First-principles data

crystal	space group	system	functional	remark	result	measured
MnCuO2	P-1	-	HSE06 hybrid DFT	-	maximum site-projected spin moment 3.758 Bohr magnetons	ordered moment 3.03 μB (triclinic low-temperature crednerite (C-1 setting), for Mn, 4 K, neutron powder diffraction)
Mn4Co8ZnIn3	Pm-3m	-1% biaxial strain in the (110) plane	r2SCAN meta-GGA	doubtful	cell volume per atom 12.9 Å^3/atom	-
W3Ge	Pm-3n	-	r2SCAN meta-GGA	-	calculated band gap Eg 0.00 eV	-
AlScYN3	Imm2	-	r²SCAN+rVV10	-	harmonic average of the effective mass of holes over crystal directions 0.402 mₑ	-
SnCdO2	Pmm2	at 4 GPa	HSE06+D3(BJ)	-	calculated band gap Eg 0.92 eV	-
Y2Co4Si3P	P4mm	spins alternating (101) planes	HSE06 hybrid DFT	doubtful: a missing or small moment may come from starting with too little spin, or none	net spin moment 0.00 μB/atom	-
MoWN2	P-6m2	at 20 GPa	HSE06 hybrid DFT	-	calculated band gap Eg 0.00 eV	-
Ni2NpSi2	I4/mmm	+2.25% biaxial strain in the (110) plane, other dimensions held	r2SCAN meta-GGA	-	net spin moment 0.08 μB/atom	-
SnGaTi4	P-6m2	-0.5% biaxial strain in the (0001) plane	r2SCAN meta-GGA	-	electronic density of states near the Fermi level (within about 0.2 eV) 0.886 states/eV per atom; E(ε) − E(0) 0.967 meV/atom; mean in-plane stress (negative in compression) -1.570 GPa	-
Sr2HfH8	C2/m	-	r2SCAN meta-GGA	-	electronic density of states near the Fermi level (within about 0.4 eV) 0.090 states/eV per atom	-
ReMo3S6Te2	Cm	-	DFT-LDA	-	calculated band gap Eg 0.00 eV	-
GaCo4	I4/m	spins alternating (001) planes	HSE06 hybrid DFT	-	electronic density of states near the Fermi level (within about 0.4 eV) 0.298 states/eV per atom; maximum site-projected spin moment 1.736 Bohr magnetons	-
SnAl2ZnN4	Pm	+1% biaxial strain in the (001) plane	DFT (PBEsol)	-	E(ε) − E(0) 2.227 meV/atom; mean in-plane stress (negative in compression) 3.331 GPa	-
Ge2H2Cl4	P21/c	-	r²SCAN+rVV10	doubtful	harmonic average of the effective mass of holes over crystal directions 2.382 mₑ	-
B2 MnPd	Pm-3m	-1.2% biaxial strain in the (001) plane	DFT (PBEsol)	not the ground state	mass per unit volume 9.242 g/cm³; average nearest-neighbor distance 2.661 Å; shortest Mn nearest-neighbour distance 2.661 Å; longest Mn–neighbour distance in the first coordination sphere 2.661 Å; lattice strain perpendicular to the (001) planes 2.735 %	-
ZnNi3Mn2	P-3m1	-	DFT (PBEsol)	-	calculated band gap Eg 0.00 eV	-
YLuAu6	Pmm2	-	PET-OMat-S (machine-learned potential)	-	cell volume per atom 19.7 Å^3/atom	-
NaGaTe2	P-4m2	on the lattice of AgGaTe2	HSE06+BSE	-	median optical excitation energy 4.451 eV	-
Si2H8NO2P	P21/c	-	HISS	doubtful	harmonic average of the effective mass of holes over crystal directions 6.137 mₑ	-
Sc5P4Se	Immm	on the lattice of Sc5As4Se	MS0	-	calculated band gap Eg 0.00 eV	-
Sn3TeSe5	R3	-	LAK	doubtful: it includes the strain energy of another functional's geometry	ΔEf -0.27 eV per atom	-
sodium lanthanum titanate	P4/mmm	-	DFT (PBEsol)	doubtful	harmonic average of the effective mass of holes over crystal directions 1.395 mₑ	-
Nb5Ba2O9	P4/mmm	+3% biaxial strain in the (001) plane	DFT (PBEsol)	-	cell volume per atom 13.7 Å^3/atom	unstrained Nb5Ba2O9 (P4/mmm): volume 13.29 Å³/atom (diffraction)
Cr3NbC4	Fmm2	-	rMS-RPBEl	-	electronic density of states near the Fermi level (within about 0.2 eV) 0.410 states/eV per atom	-
SrCaS4	C2/m	-	r2SCAN meta-GGA	-	cell volume per atom 25.2 Å^3/atom	-
ordered In0.125Ga0.875Se0.625S0.375	P3m1	-4.5% biaxial strain in the (0001) plane, other dimensions held	r²SCAN+D3(BJ)	doubtful	electron effective mass 0.67 mₑ	-
C7H5NO5	P-1	+1.5% biaxial strain in the (001) plane	r²SCAN+D3(BJ)-ATM	-	electron effective mass 3.66 mₑ	-
Bi2ZnHf6	P-62m	-	DFT-LDA	-	electronic density of states near the Fermi level (within about 0.2 eV) 0.417 states/eV per atom	-
In2Sr2Se5	Ima2	-	DFT (PBEsol)	-	cell volume per atom 29.0 Å^3/atom	-
InV5	Cmmm	-	HSE06 hybrid DFT	-	bulk modulus B0 177 GPa	-
ScHf2TaC4	P2/m	-	PET-OMAD-S (machine-learned potential)	-	cell volume per atom 11.8 Å^3/atom	-
Pb2Zn2SeTe3	P-4m2	on the lattice of Cd2Zn2SeTe3	GW (G0W0 from HSE06)	-	E_onset (α = 10 μm⁻¹) 2.151 eV; reflectivity at 589 nm 34.44 %; index of refraction at 589 nm 3.799; imaginary part of the refractive index at 589 nm 0.385; index of refraction at 193 nm 1.641; imaginary part of the refractive index at 193 nm 2.534	-